Computed values

- Cs₂I₆PbSn [Pmc2₁]: DFT-PBE computed minimum direct band gap 2.187 eV [experimental value: Cs2I6PbSn (alloy, Pnma): band gap = 1.35 eV (film, optical absorption onset)]
- Ni2AlFe [P4/mmm], +3% uniaxial strain along [001]: DFT-PBE electronic DOS in a window of about ±0.2 eV centered on the Fermi energy 0.754 states/eV per atom, average electron speed at the Fermi level 3.238 10⁵ m/s, spin polarisation near the Fermi level -50.28 %, maximum local spin moment 2.762 μB, energy relative to the unstrained structure 1.962 meV atom⁻¹, tension-positive uniaxial stress 2.013 GPa
- GaSe, sheet, +1.6% biaxial strain in its plane: DFT-PBEsol energy relative to the unstrained structure 4.016 meV atom⁻¹, mean in-plane 2D stress (positive = tensile) 1.401 N/m
- AlCu₂GaO₄ [P2/m]: SevenNet-l3i5+D3(BJ) (machine-learned potential) incompressibility 164 GPa